Q: What does PBE give for InAl2BN4 in P3m1?
A: The volume is 10.8 Å³/atom.

Q: What does PBE give for Al4TeSeP2 in Fmm2 (at 3 GPa)?
A: The density of states within about 0.2 eV of the Fermi energy is 0.327 states/eV per atom.

Q: What does PBE+U give for Eu2Os3Al10 in P4/mbm?
A: The a-axis length is 8.937 angstrom and the c-axis lattice parameter is 6.661 angstrom.

Task: estimate the PBE result for ordered In2S1.5Se1.5 in R32 (-1.2% biaxial strain in the (10-10) plane).
Answer: energy difference ΔE with respect to the unstrained lattice 1.830 meV atom⁻¹ and mean in-plane normal stress in the tension-positive convention -0.993 GPa

Q: What does PBEsol give for FeSi-type RuGe (-2% biaxial strain in the (111) plane)?
A: The volume is 13.8 Å³/atom.

Task: estimate the GFN1-xTB (tight binding) result for ordered Ge0.25Si0.75 in R3m (-2.4% biaxial strain in the (0001) plane).
Answer: volume 21.8 Å³/atom

Experiment gives BaTiO3 (Amm2) at ambient pressure a volume of 12.87 Å³/atom (diffraction).
Q: What does rigid-ion Morse (force field) give for BaTiO3 in Amm2 (at 3 GPa) (remark: doubtful)?
A: The volume is 12.6 Å³/atom.

Task: estimate the PET-OMAD-S (machine-learned potential) result for Pb3Zn3SSe5 in P3m1.
Answer: volume 28.0 Å³/atom

Q: What does PBE give for a sheet of SnMgO2 (+1% biaxial strain in its plane)?
A: The energy difference ΔE with respect to the unstrained lattice is 0.502 meV atom⁻¹ and the avg. in-plane σ2D (tension > 0) is 0.867 N/m.

Q: What does EDIP (force field) give for 8H-silicon carbide (-1.5% uniaxial strain along [0001])?
A: The energy difference ΔE with respect to the unstrained lattice is 2.995 meV atom⁻¹ and the uniaxial stress σ (positive in tension) is -6.171 GPa.

In experiments on InN (P63mc), the band gap is 0.7 eV (photoluminescence).
Q: What does B3LYP give for indium(III) nitride?
A: The theoretical Eg^dir is 1.141 eV.

Q: What does PBE give for TiTaSi2 in Immm?
A: The volume is 15.3 Å³/atom.

Q: What does revPBE give for Fe3CoPtNi in P4mm (-0.5% biaxial strain in the (001) plane)?
A: The magnetic moment per atom is 1.82 μ_B/atom.

Q: What does PBE+D3(BJ) give for W3MoSe8 in Imm2 (+1% biaxial strain in the (010) plane)?
A: The theoretical Eg is 0.81 eV.

Q: What does PBEsol give for ordered Ga0.5Al0.5Sb in P3m1?
A: The volume is 28.8 Å³/atom.

Task: estimate the r²SCAN result for Nb3WO8 in P2/m (remark: doubtful: it includes the strain energy of another functional's geometry).
Answer: E_form -2.59 eV atom⁻¹